hexagonal CsVBr3 [P6_3/mmc, no. 194] (-1.5% biaxial strain in the (0001) plane) was studied in PET-OMat-S+D3(BJ) (machine-learned potential), where its cell volume per atom equals 30.8 Å³/atom. Measurements on unstrained CsVBr3 (P63/mmc) find a volume of 31.36 Å³/atom (diffraction). monoclinic Mg2GeSiO6 [Cc, no. 9] (+3.6% uniaxial strain along [010]) was studied in PBE, where its effective mass of electrons equals 0.44 m_e. Within PBE, WVO4 [Cmmm] is found to have an electronic density of states near the Fermi level (within about 0.2 eV) of 0.442 states/eV per atom and a spin polarisation in the vicinity of the Fermi level of 59.05 %. orthorhombic BaSrZr2O6 [Pmm2, no. 25] was studied in PBEsol, where its density equals 5.806 g/cm3, its mean nearest-neighbor separation equals 2.209 Å, its a equals 4.155 Å, its lattice parameter b equals 8.303 Å, its c equals 4.173 Å and its Zr-site bond length averaged over the 6 nearest neighbours equals 2.082 Å. Within HSEsol, ScAl3C3 [P63/mmc] (+2.25% biaxial strain in the (0001) plane, other dimensions held) is found to have a calculated Eg of 0.60 eV. A two-dimensional structure of Ru3Se4 (on the lattice of Mo3Se4) was studied in PBEsol, where its work function Φ equals 4.03 eV. Within PBE, monoclinic Ga2TiO5 [C2/c, no. 15] (-0.8% uniaxial strain along [010]) (remark: doubtful) is found to have a reciprocal of the direction-averaged inverse hole effective mass of 1.129 m_e. Within PBE, rhombohedral In2GaAlO6 [R3, no. 146] is found to have an a of 5.257 Å, a c of 13.78 Å, a density of 6.377 g/cm3 and a mean nearest-neighbor separation of 1.974 Å. cubic KInSn [F-43m, no. 216] was studied in PET-OMAD-S (machine-learned potential), where its cell volume per atom equals 32.4 Å³/atom. Within PBEsol, tetragonal YErV2O8 [I-4, no. 82] is found to have a calculated Eg of 0.64 eV. B2 rubidium chloride (+2.4% biaxial strain in the (110) plane, other dimensions held) was studied in GW (G₀W₀@PBEsol), where its calculated Eg equals 7.45 eV. Measurements on unstrained RbCl (NaCl structure, Fm-3m) find a band gap of 8.5 eV. Within PBEsol, tetragonal Mg5Cd3S8 [P-4, no. 81] (+1% uniaxial strain along [100]) is found to have a strain energy Es of 0.194 meV per atom and a σ (uniaxial, tension positive) of 0.291 GPa. rhombohedral CdZnSi2O6 [R3, no. 146] was studied in PBEsol (remark: doubtful), where its c equals 14.50 Å. Sn [P63/mmc] was studied in WC, where its electronic density of states near the Fermi level (within about 0.2 eV) equals 0.053 states/eV per atom. Within PBE, hexagonal Sr4Fe3Au6In13 [P-6m2, no. 187] is found to have a maximum atom-resolved spin moment of 2.350 μB. YGaN2 [P3m1] was studied in PBEsol, where its density equals 5.303 g/cm3, its mean nearest-neighbor separation equals 2.019 Å, its a equals 3.518 Å, its c equals 5.452 Å and its Y-site bond length averaged over the 4 nearest neighbours equals 2.194 Å. Within PET-OMat-S (machine-learned potential), InAlPSb [Pmm2] is found to have a cell volume per atom of 28.0 Å³/atom. orthorhombic HfNbGeO6 [Imm2, no. 44] was studied in MACE-MPA-0 (machine-learned potential) (remark: without LO-TO splitting), where its ω_max(Γ) equals 626 cm^-1. Within LDA, trigonal VWS2Se2 [P3m1, no. 156] is found to have an electronic density of states near the Fermi level (within about 0.2 eV) of 0.557 states/eV per atom and a maximum atom-resolved spin moment of 0.000 μB. Within PBE, TiHfCN [P4/mmm] (+1% biaxial strain in the (001) plane) is found to have a minimum optical phonon frequency ω_min at the Γ point (imaginary modes negative) of 204.7 cm^-1. monoclinic Ti3Nb2Cr3N8 [Pm, no. 6] was studied in SevenNet-0 (machine-learned potential), where its ΔEf equals -1.03 eV per atom. orthorhombic Au2SnTe3 [Imm2, no. 44] was studied in PBEsol, where its ΔEf equals -0.04 eV per atom. Within PBE, ZrTiS4 [P-4m2] (at 4 GPa) (remark: doubtful: so small a gap may close between the k-points) is found to have a calculated Eg of 0.09 eV. tetragonal dimanganese arsenide (Mn2As) [P4/nmm, no. 129] was studied in PBEsol, where its electronic density of states near the Fermi level (within about 0.2 eV) equals 0.607 states/eV per atom, its spin polarisation in the vicinity of the Fermi level equals -30.42 % and its maximum atom-resolved spin moment equals 2.894 μB. When Mn2As (P4/nmm) is measured, the ordered moment is 3.5 μB (tetragonal, for Mn, 290 K, Mn II site).